Calculated properties

Compound	Symmetry	Theory	Mean atomic volume [Å³/atom]	observed
HgNi	Pm-3m	DFT-PBEsol	15	HgNi (P4/mmm): volume = 13.99 Å³/atom (diffraction)